DFT results

## Ag2LuMg (P4/mmm, tetragonal)
r2SCAN results
elastic constant C13: 61.65 GPa
elastic constant C33: 104.7 GPa
elastic constant C44: 40.05 GPa
Poisson's ratio (Hill average): 0.314
longitudinal speed of sound in a polycrystal: 3.640 km/s
transverse speed of sound in a polycrystal: 1.894 km/s

## AlNaSe2 (P-3m1, trigonal)
PBEsol+D3(BJ) results
elastic constant C13: 21.15 GPa
elastic constant C33: 94.76 GPa
elastic constant C44: 28.75 GPa
Poisson's ratio (Hill average): 0.231
longitudinal speed of sound in a polycrystal: 4.888 km/s
transverse speed of sound in a polycrystal: 2.891 km/s

## wurtzite zinc telluride (P63mc, hexagonal)
PBEsol results
elastic constant C13: 27.51 GPa
elastic constant C33: 100.0 GPa
elastic constant C44: 19.52 GPa
Poisson's ratio (Hill average): 0.297
longitudinal speed of sound in a polycrystal: 3.787 km/s
transverse speed of sound in a polycrystal: 2.034 km/s
experimental value: ZnTe (F-43m): Poisson's ratio = 0.3 (isotropic average of measured elastic constants), longitudinal speed of sound = 3.8 km/s (298 K)

## AgCu2Zn (P4/mmm, tetragonal)
PBEsol results
elastic constant C13: 128.2 GPa
elastic constant C33: 162.5 GPa
elastic constant C44: 75.11 GPa
Poisson's ratio (Hill average): 0.360
longitudinal speed of sound in a polycrystal: 4.553 km/s
transverse speed of sound in a polycrystal: 2.131 km/s

## SrGeF (R-3m, rhombohedral)
PBEsol+D3 results
elastic constant C13: 34.90 GPa
elastic constant C33: 99.50 GPa
elastic constant C44: 41.87 GPa
Poisson's ratio (Hill average): 0.251
longitudinal speed of sound in a polycrystal: 4.786 km/s
transverse speed of sound in a polycrystal: 2.760 km/s

## Ru2MoW (P4/mmm, tetragonal)
r2SCAN results
elastic constant C13: 246.6 GPa
elastic constant C33: 446.6 GPa
elastic constant C44: 154.4 GPa
Poisson's ratio (Hill average): 0.316
longitudinal speed of sound in a polycrystal: 5.978 km/s
transverse speed of sound in a polycrystal: 3.098 km/s

## SrBaSbBr (R3m, rhombohedral)
PBEsol results
elastic constant C13: 16.94 GPa
elastic constant C33: 26.86 GPa
elastic constant C44: 15.48 GPa
Poisson's ratio (Hill average): 0.270
longitudinal speed of sound in a polycrystal: 2.963 km/s
transverse speed of sound in a polycrystal: 1.664 km/s

## NbLiTe2 (P63/mmc, hexagonal)
PBEsol results
elastic constant C13: 35.81 GPa
elastic constant C33: 78.50 GPa
elastic constant C44: 37.22 GPa
Poisson's ratio (Hill average): 0.233
longitudinal speed of sound in a polycrystal: 3.965 km/s
transverse speed of sound in a polycrystal: 2.339 km/s

## CdS (R-3m)
rev-vdW-DF2 results
elastic constant C13: 10.04 GPa
elastic constant C33: 26.69 GPa
elastic constant C44: 5.57 GPa
Poisson's ratio (Hill average): 0.347
experimental value: CdS (P63mc): Poisson's ratio = 0.364 (isotropic average of measured elastic constants)

## InZnPSe (R3m, rhombohedral)
N12 results
elastic constant C13: 36.14 GPa
elastic constant C33: 122.7 GPa
elastic constant C44: 26.80 GPa
Poisson's ratio (Hill average): 0.291
longitudinal speed of sound in a polycrystal: 4.614 km/s
transverse speed of sound in a polycrystal: 2.504 km/s

## Sn2NiCoCa (I-4m2, tetragonal)
r2SCAN results
elastic constant C13: 58.96 GPa
elastic constant C33: 120.5 GPa
elastic constant C44: 16.43 GPa
largest spin moment on one atom: 1.417 μB
orbital moment of the most magnetic element: 0.071 μB
Poisson's ratio (Hill average): 0.350

## IrCo4Ni3 (P3m1)
r2SCAN results
elastic constant C13: 121.5 GPa
elastic constant C33: 404.4 GPa
elastic constant C44: 83.06 GPa
largest spin moment on one atom: 1.969 μB
Poisson's ratio (Hill average): 0.296
longitudinal speed of sound in a polycrystal: 5.789 km/s